{"formula": "Ge1 Hf5 N8", "sg": "Pm, monoclinic", "xc": "PET-OMat-S+D3(BJ) (machine-learned potential)", "enthalpy of formation [eV per atom]": -1.4}
{"formula": "MnP-type RhGe", "xc": "DFT-PBEsol", "enthalpy of formation [eV per atom]": -0.6, "measured": "formation enthalpy -113.8 kJ/mol (direct synthesis calorimetry)"}